Calculated properties

Cl<sub>6</sub>FeNi<sub>2</sub> (P4<sub>2</sub>/mnm) by r2SCAN+U => atomic volume 20 Å³ per atom
Mn3(CO3)2Br2 (P-3) by DFT (PBE) => calculated E<sub>g</sub>^dir 1.63 eV
sodium nickel oxide (Cmcm), double counting: following, kelvin: 600 by PBEsol+DMFT at 600 K, paramagnetic => paramagnetic DFT+DMFT gap 0.2 eV, maximum persistent local moment μ<sub>loc</sub> (one Cartesian component, paramagnetic DMFT) 1.0 Bohr magnetons, max. local √⟨m_z²⟩ (DMFT) 1.35 Bohr magnetons
Bi<sub>2</sub>Cl<sub>3</sub>RhTe<sub>3</sub> (P31m) by hybrid DFT (HSE06) => calculated E<sub>g</sub>^dir 1.98 eV, calculated E<sub>g</sub>^SOC 1.30 eV
B<sub>2</sub>Be<sub>2</sub>HfNb (P6<sub>3</sub>/mmc) by DFT (r2SCAN) => ΔE<sub>f</sub> -0.7 eV atom⁻¹
ClLuMoO<sub>4</sub> (P-1) by hybrid DFT (HSE06) => calculated band gap 4.1 eV
rubidium trisulfide (Cmc2<sub>1</sub>) by r2SCAN+rVV10 => crystal density 3.01 g/cm³, energy relative to competing phases -43 meV atom⁻¹, cohesive energy 3.15 eV atom⁻¹ [experimental value: density 2.68 g/cm³]
CuMg2O2Cl2 (I4/mmm) by r2SCAN+rVV10 => calculated E<sub>g</sub>^dir 1.24 eV
barium monoferrite (Ama2) by r2SCAN+U => maximum local magnetic moment 3.66 Bohr magnetons, saturation magnetization 0.00 T, energetic preference for ferromagnetism over the lowest-lying alternative ordering -317.6 meV per magnetic atom [experimental value: BaFe2O4 (Cmc21): ordered moment 4.58 μB (for Fe)]
In<sub>3</sub>Pt<sub>2</sub>Sr (P6/mmm) by DFT (r2SCAN) => crystal density 10.09 g/cm³, energy relative to competing phases 65 meV atom⁻¹, cohesive energy 4.09 eV atom⁻¹, electronic density of states at the Fermi level N(E<sub>F</sub>) 0.47 per eV per atom
As<sub>2</sub>F<sub>7</sub>Mn<sub>2</sub>Y<sub>3</sub> (Immm) by r2SCAN+U => maximum local magnetic moment 4.20 Bohr magnetons, saturation magnetization 0.00 T, energetic preference for ferromagnetism over the lowest-lying alternative ordering -332 meV per magnetic atom
Mg(ClO<sub>3</sub>)<sub>2</sub>·2H<sub>2</sub>O (P2<sub>1</sub>/c) by r2SCAN+rVV10 => calculated band gap 5.9 eV
rubidium selenide (Pnma) by r2SCAN+rVV10 => magnetization M 0.0 μB per atom
F<sub>6</sub>FeLiRb<sub>2</sub> (P4/mmm) by hybrid DFT (HSE06) => magnetization M 0.0 μB per atom
CuF<sub>6</sub>LiNa<sub>2</sub> (Fm-3m) by DFT (r2SCAN) => crystal density 3.46 g/cm³, cohesive energy 3.82 eV atom⁻¹
NiSc<sub>2</sub> (Pnma) by DFT (r2SCAN) => atomic volume 19 Å³ per atom
SbAsBr5F3 (#1) by r2SCAN+rVV10 => ΔE<sub>f</sub> -1.1 eV atom⁻¹
KNaSnSr (F-43m) by DFT (r2SCAN) => magnetization M 0.0 μB per atom
Cu<sub>4</sub>Na<sub>4</sub>SSe<sub>3</sub> (P-6m2) by DD-r2SCANH with spin-orbit coupling => DD-r²SCANH direct–fundamental gap difference E<sub>g</sub>,dir − E<sub>g</sub> 0.00 eV
BaCaMo<sub>2</sub>O<sub>8</sub> (P-3m1) by hybrid DFT (HSE06) => calculated band gap 6.0 eV
SbTi<sub>3</sub> (I4/mcm) by DFT (PBE) => magnetization M 0.0 μB per atom
molybdenum monoboride (Pnma) by DFT (r2SCAN) => atomic volume 10 Å³ per atom [experimental value: MoB (I41/amd): volume 10.23 Å³/atom (diffraction)]
BaCaSi (Pnma) by hybrid DFT (HSE06) => calculated E<sub>g</sub>^dir 0.66 eV
manganese bromide (P-3m1), transition: Néel by r2SCAN+rVV10 fit to orders => Weiss temperature θ from a fit to spin-configuration energies -29 K [experimental value: Curie-Weiss temperature -2 K (fit 70-180 K)]
RbFeCl4 (R-3m) by r2SCAN+U+rVV10 => ΔE<sub>f</sub> -1.5 eV atom⁻¹
AsPRu (Pmn2<sub>1</sub>) by hybrid DFT (HSE06) => calculated band gap 1.0 eV [experimental value: AsPRu (phase not stated): optical gap 0.8 eV (298 K, approximate, sintered powder, diffuse reflectance)]
Li2NiN (P4/mmm) by DFT (r2SCAN) => maximum local magnetic moment 0.45 Bohr magnetons, saturation magnetization 0.00 T, abs((N_↑ − N_↓)/(N_↑ + N_↓)) at E<sub>F</sub> 0.0 %, energetic preference for ferromagnetism over the lowest-lying alternative ordering -18 meV per magnetic atom
V2W2GeC3 (P-6m2), no spin by DFT (r2SCAN) => atomic volume 11 Å³ per atom
F<sub>9</sub>K<sub>3</sub>MnZn<sub>2</sub> (P4/mmm) by r2SCAN+U => magnetization M 0.0 μB per atom
Al<sub>3</sub>Ca<sub>2</sub>O<sub>6</sub> (I-43m) by DFT (r2SCAN) => crystal density 2.35 g/cm³, energy relative to competing phases 55 meV atom⁻¹, cohesive energy 6.07 eV atom⁻¹
AsBa<sub>2</sub>Li (P6<sub>3</sub>/mmc) by DFT (PBE) => atomic volume 39 Å³ per atom
Cr<sub>2</sub>Se<sub>6</sub>V<sub>3</sub> (R3) by DFT (r2SCAN) => energetic preference for ferromagnetism over the lowest-lying alternative ordering -74 meV per magnetic atom